First-principles data

Formula, Space group, Theory, Remark, Result, lab value
CsAg₅Te₃, No. 136, revTPSS, -, a 14.582 Å; c 4.491 Å, "a = 14.672, c = 4.601 Å (diffraction)"
celestine (strontium sulfate), No. 62, r2SCAN, -, a 8.354 Å; unit-cell edge length b 5.355 Å, "a = 8.354, b = 5.346, c = 6.867 Å (single crystal, single-crystal X-ray diffraction, on the paper's own axes)"
Ni2P, P-62m, RPBE, -, a 5.915 Å; c 3.406 Å, "a = 5.865 Å (Fe2P type, XRD)"
Nd₁₀OSe₁₄, No. 142, BLYP, -, a 16.083 Å; c 21.292 Å, "a = 15.598, c = 20.629 Å (293 K, diffraction)"
TmIn₃, No. 221, revTPSS, -, a 4.521 Å, a = 4.549 Å (diffraction)
rock-salt niobium monocarbide, -, rVV10, -, a 4.518 Å, "a = 4.47 Å (fcc, 298 K)"
alpha-antimony(III) oxide, -, PBE0, -, a 11.473 Å, "a = 11.152 Å (senarmontite, cubic, 299 K)"
MgCu2-type YFe₂, -, HSE06+D3, -, a 7.403 Å, "a = 7.357 Å (C15 cubic Laves phase, 300 K, powder XRD)"
rock-salt quicklime, No. 225, r2SCAN0, -, a 4.779 Å, a = 4.81 Å (face-centred cubic)
NaSmP₂S₆, No. 14, vdW-DF2, -, a 11.985 Å; unit-cell edge length b 7.460 Å; c 11.367 Å; unit-cell angle β 110.34 °, -
MoPt2-type VPt2, Immm, revPBE, -, a 2.754 Å; unit-cell edge length b 3.837 Å; c 8.457 Å, "a = 2.724 Å (X-ray powder diffraction, on the paper's own axes)"
matlockite-type lead fluorobromide, -, revPBE, it relaxed far from the starting structure, a 4.158 Å; c 11.056 Å, "a = 4.18, c = 7.59 Å"
barium manganese fluoride, No. 36, PBE0, -, a 4.227 Å; unit-cell edge length b 15.295 Å; c 6.006 Å, "a = 4.219, b = 15.098, c = 6.001 Å (245 K, diffraction, on the paper's own axes)"
green phase BaDy₂CuO₅, -, HSEsol, -, a 12.027 Å; unit-cell edge length b 5.596 Å; c 7.065 Å, "a = 12.248, b = 5.66, c = 7.173 Å (diffraction, on the paper's own axes)"
cubic titanium tetrabromide, -, SCAN, -, a 11.344 Å, "a = 11.3 Å (cubic, X-ray diffraction)"
Li2TiGeO5, P4/nmm, PBE+D3, -, a 6.623 Å; c 4.424 Å, "a = 6.611, c = 4.437 Å (X-ray powder diffraction)"
stibnite (antimony sulfide), -, AM05, -, a 11.716 Å; unit-cell edge length b 3.826 Å; c 11.028 Å, "a = 11.32, b = 3.833, c = 11.233 Å (diffraction, on the paper's own axes)"
magnesium oxide, No. 225, r2SCAN, -, a 4.213 Å, a = 4.216 Å
double perovskite cesium sodium iron chloride, No. 225, HSEsol, -, a 10.254 Å, "a = 10.278 Å (30 K, neutron powder diffraction)"
rock-salt tin(II) telluride, No. 225, BEEF-vdW, -, a 6.484 Å, a = 6.298 Å (cubic)
GdCd₄O(BO₃)₃, No. 8, optB88-vdW, -, a 7.975 Å; unit-cell edge length b 15.818 Å; c 3.540 Å; unit-cell angle β 99.95 °, -
potassium tetrasilicate, No. 176, r2SCAN, -, a 6.611 Å; c 9.513 Å, "a = 6.612, c = 9.51 Å (high-pressure phase K2SiSi3O9)"
jeppeite (potassium hexatitanate), -, PBE, -, a 15.797 Å; unit-cell edge length b 3.812 Å; c 9.223 Å; unit-cell angle β 100.19 °, -
Yb₂Ni₁₂P₇, No. 174, B3LYP, -, a 9.128 Å; c 3.704 Å, "a = 9.051, c = 3.658 Å (diffraction)"
Ba₂BiFeS₅, No. 62, revPBE+D3, -, a 11.945 Å; unit-cell edge length b 8.918 Å; c 8.510 Å, "a = 12.096, b = 8.893, c = 8.824 Å (orthorhombic Pnma, powder, 300 K, synchrotron XRPD Rietveld, on the paper's own axes)"
AgGaTe2, I-42d, LAK, -, a 6.537 Å; c 12.317 Å, "a = 6.283, c = 11.94 Å (chalcopyrite)"
luberoite (Pt₅Se₄), -, HSE06+D3, -, a 6.537 Å; unit-cell edge length b 4.542 Å; c 11.006 Å; unit-cell angle β 101.76 °, "a = 6.577, b = 4.61, c = 11.122 Å (X-ray diffraction, on the paper's own axes)"
Cu3CdTi4O12, Im-3, PBE0, -, a 7.370 Å, a = 7.384 Å (ceramic)
α-copper(I) thiocyanate, -, B3LYP, -, a 6.914 Å; unit-cell edge length b 11.099 Å; c 7.494 Å, "a = 6.662, b = 10.994, c = 7.224 Å (diffraction, on the paper's own axes)"
KFeO2, Pbca, vdW-DF2, -, a 5.699 Å; unit-cell edge length b 11.399 Å; c 16.182 Å, "a = 5.577, b = 11.227, c = 15.89 Å (diffraction, on the paper's own axes)"
beryllium silicate, No. 148, r2SCAN0, -, a 12.397 Å; c 8.196 Å, "a = 12.46, c = 8.24 Å (S1_3 type)"
C15 HfV₂, No. 227, MS2, -, a 7.267 Å, "a = 7.4 Å (C15 Laves, 298 K)"